Computed values

formula & space group & case & method & remark & result & experimental value \\
\hline
BaSi$_2$ & R-3m, rhombohedral & - & GGA-PBEsol & - & density of states within about 0.2 eV of the Fermi level 0.503 states/eV per atom; mean Fermi velocity 3.816 10⁵ m/s; Drude plasma energy (mean over directions) 2.777 eV; Drude plasma energy (along c) 2.779 eV; resistivity times mean free path, ρλ (mean over directions) 25.13 10⁻¹⁶ Ω m²; resistivity times mean free path, ρλ (in the basal plane) 24.99 10⁻¹⁶ Ω m² & - \\
L12 Ag$_3$Mg & - & -0.8% biaxial strain in the (001) plane & WC & - & density of states within about 0.2 eV of the Fermi level 0.271 states/eV per atom; mean Fermi velocity 12.86 10⁵ m/s; mean in-plane stress, positive in tension -0.554 GPa & - \\
A15 AuTa$_3$ & - & - & GGA-PBE & - & density of states within about 0.2 eV of the Fermi level 1.436 states/eV per atom & - \\
SnAuY & P6$_3$mc, hexagonal & - & GGA-PBEsol & - & density of states within about 0.2 eV of the Fermi level 0.147 states/eV per atom; Drude plasma energy (mean over directions) 1.851 eV; Drude plasma energy (in the basal plane) 2.062 eV; Drude plasma energy (along c) 1.333 eV; resistivity times mean free path, ρλ (mean over directions) 77.07 10⁻¹⁶ Ω m²; resistivity times mean free path, ρλ (in the basal plane) 65.83 10⁻¹⁶ Ω m² & - \\
A15 AuV$_3$ & - & - & revPBE & - & density of states within about 0.2 eV of the Fermi level 1.777 states/eV per atom & - \\
Ru$_3$NbTi$_2$ & P4/mmm, tetragonal & - & r2SCAN meta-GGA & - & density of states within about 0.2 eV of the Fermi level 0.479 states/eV per atom; Drude plasma energy (mean over directions) 4.091 eV; Drude plasma energy (in the basal plane) 4.602 eV; Drude plasma energy (along c) 2.804 eV; resistivity times mean free path, ρλ (mean over directions) 14.89 10⁻¹⁶ Ω m²; resistivity times mean free path, ρλ (in the basal plane) 12.24 10⁻¹⁶ Ω m² & - \\
Mo & Im-3m, cubic & - & r2SCAN meta-GGA & - & density of states within about 0.2 eV of the Fermi level 0.565 states/eV per atom; mean Fermi velocity 8.282 10⁵ m/s; Drude plasma energy (mean over directions) 8.629 eV; resistivity times mean free path, ρλ (mean over directions) 6.299 10⁻¹⁶ Ω m² & plasma energy = 7.46 eV (Drude fit by eye to infrared optical constants); Mo (Im-3m): product of resistivity and mean free path = 7.7 10⁻¹⁶ Ω m² (film, 295 K, by Fuchs' model, Fuchs-Sondheimer fit of resistivity against thickness) \\
L10 ZnPt & - & - & r2SCAN meta-GGA & - & density of states within about 0.2 eV of the Fermi level 0.206 states/eV per atom; mean Fermi velocity 11.84 10⁵ m/s & - \\
MAX-phase Ti$_2$CGe & - & at 12 GPa & DFT-LDA & - & density of states within about 0.2 eV of the Fermi level 0.349 states/eV per atom & - \\
fcc Cu & - & - & PBEsol+SOC & - & density of states within about 0.2 eV of the Fermi level 0.303 states/eV per atom; mean Fermi velocity 10.83 10⁵ m/s & - \\
rutile IrO$_2$ & - & +1.2% biaxial strain in the (001) plane & GGA-PBEsol & - & density of states within about 0.2 eV of the Fermi level 0.485 states/eV per atom; Drude plasma energy (mean over directions) 3.879 eV; Drude plasma energy (in the basal plane) 4.197 eV; Drude plasma energy (along c) 3.147 eV; resistivity times mean free path, ρλ (mean over directions) 12.03 10⁻¹⁶ Ω m²; resistivity times mean free path, ρλ (in the basal plane) 10.71 10⁻¹⁶ Ω m² & - \\
bcc Rb & - & at 2 GPa & r2SCAN meta-GGA & - & density of states within about 0.2 eV of the Fermi level 0.825 states/eV per atom; mean Fermi velocity 7.178 10⁵ m/s & - \\
NaCl-type LaS & - & -1% biaxial strain in the (001) plane & r2SCAN meta-GGA & - & density of states within about 0.2 eV of the Fermi level 0.547 states/eV per atom; mean Fermi velocity 7.257 10⁵ m/s; Drude plasma energy (mean over directions) 5.896 eV; Drude plasma energy (in the basal plane) 5.936 eV; Drude plasma energy (along c) 5.816 eV; resistivity times mean free path, ρλ (mean over directions) 11.13 10⁻¹⁶ Ω m² & - \\
Heusler SnPd$_2$Sc & Fm-3m, cubic & - & GGA-PBEsol & - & density of states within about 0.2 eV of the Fermi level 0.483 states/eV per atom; mean Fermi velocity 4.929 10⁵ m/s; shear modulus (Hill average) 35.54 GPa; Young's modulus (Hill average) 98.42 GPa; elastic constant C11 159.4 GPa; elastic constant C12 133.6 GPa & - \\
WSiC$_2$ & P3m1, trigonal & - & GGA-PBEsol & - & density of states within about 0.2 eV of the Fermi level 0.267 states/eV per atom; mean Fermi velocity 4.639 10⁵ m/s; shear modulus (Hill average) 111.2 GPa; Young's modulus (Hill average) 288.1 GPa; elastic constant C11 413.3 GPa; elastic constant C12 137.1 GPa & - \\
rock-salt TiB & - & - & GGA-PBEsol & - & density of states within about 0.2 eV of the Fermi level 0.595 states/eV per atom; mean Fermi velocity 5.776 10⁵ m/s; shear modulus (Hill average) 83.74 GPa; Young's modulus (Hill average) 218.2 GPa; elastic constant C11 442.6 GPa; elastic constant C12 55.18 GPa & TiB (phase not stated): Young's modulus = 371 GPa (reinforcing phase in titanium alloy) \\
TiP & P6$_3$/mmc, hexagonal & - & r2SCAN meta-GGA & - & density of states within about 0.2 eV of the Fermi level 0.694 states/eV per atom; Drude plasma energy (mean over directions) 3.974 eV; Drude plasma energy (in the basal plane) 3.575 eV; Drude plasma energy (along c) 4.670 eV; resistivity times mean free path, ρλ (mean over directions) 11.64 10⁻¹⁶ Ω m²; resistivity times mean free path, ρλ (in the basal plane) 14.24 10⁻¹⁶ Ω m² & - \\
RuTaN & P4/nmm, tetragonal & - & WC & - & density of states within about 0.2 eV of the Fermi level 0.711 states/eV per atom & - \\
CaGe & Cmcm, orthorhombic & - & r2SCAN meta-GGA & - & density of states within about 0.2 eV of the Fermi level 0.348 states/eV per atom; Drude plasma energy (mean over directions) 2.923 eV; resistivity times mean free path, ρλ (mean over directions) 31.50 10⁻¹⁶ Ω m² & - \\
CoRuSi$_2$ & P4/mmm, tetragonal & - & r2SCAN meta-GGA & - & density of states within about 0.2 eV of the Fermi level 0.420 states/eV per atom; mean Fermi velocity 4.063 10⁵ m/s & - \\
Ni$_2$LaSi$_2$ & I4/mmm, tetragonal & - & GGA-PBE & - & density of states within about 0.2 eV of the Fermi level 0.770 states/eV per atom & - \\
alpha-ThSi2-type CaSi$_2$ & - & - & PW91 & - & density of states within about 0.2 eV of the Fermi level 0.262 states/eV per atom & - \\
epsilon-TaN & P-62m, hexagonal & - & r2SCAN meta-GGA & - & density of states within about 0.2 eV of the Fermi level 0.085 states/eV per atom; Drude plasma energy (mean over directions) 3.244 eV; Drude plasma energy (in the basal plane) 3.254 eV; Drude plasma energy (along c) 3.223 eV; resistivity times mean free path, ρλ (mean over directions) 36.15 10⁻¹⁶ Ω m²; resistivity times mean free path, ρλ (in the basal plane) 34.83 10⁻¹⁶ Ω m² & - \\
Al$_3$Rh & Pm-3m, cubic & - & r2SCAN meta-GGA & - & density of states within about 0.2 eV of the Fermi level 0.278 states/eV per atom; mean Fermi velocity 6.840 10⁵ m/s & - \\
kotulskite (PdTe) & - & at 3 GPa & GGA-PBEsol & - & density of states within about 0.2 eV of the Fermi level 0.461 states/eV per atom; mean Fermi velocity 6.076 10⁵ m/s; Drude plasma energy (mean over directions) 5.984 eV; Drude plasma energy (in the basal plane) 5.479 eV; Drude plasma energy (along c) 6.885 eV; resistivity times mean free path, ρλ (mean over directions) 9.288 10⁻¹⁶ Ω m² & - \\
Al$_3$V & I4/mmm, tetragonal & on the lattice of NbAl3 & GGA-PBE & - & density of states within about 0.2 eV of the Fermi level 0.235 states/eV per atom; mean Fermi velocity 2.029 10⁵ m/s & - \\
B2 RuZr & - & - & WC & - & density of states within about 0.2 eV of the Fermi level 0.301 states/eV per atom; mean Fermi velocity 6.241 10⁵ m/s & - \\
SnGe & P-3m1, trigonal & - & WC & - & density of states within about 0.2 eV of the Fermi level 0.226 states/eV per atom; mean Fermi velocity 4.390 10⁵ m/s & - \\
RuTa$_2$N$_3$ & P-62m, hexagonal & - & AM05 & - & density of states within about 0.2 eV of the Fermi level 0.418 states/eV per atom & - \\
InGa$_2$PBi$_2$ & I-4m2, tetragonal & - & r2SCAN meta-GGA & - & density of states within about 0.2 eV of the Fermi level 0.075 states/eV per atom & - \\
InSnAu$_2$ & P3m1, trigonal & - & WC & doubtful & density of states within about 0.2 eV of the Fermi level 0.372 states/eV per atom & - \\
Hf$_2$Ge & I4/mcm, tetragonal & +0.75% biaxial strain in the (001) plane & PBE+SOC & - & density of states within about 0.2 eV of the Fermi level 0.404 states/eV per atom & - \\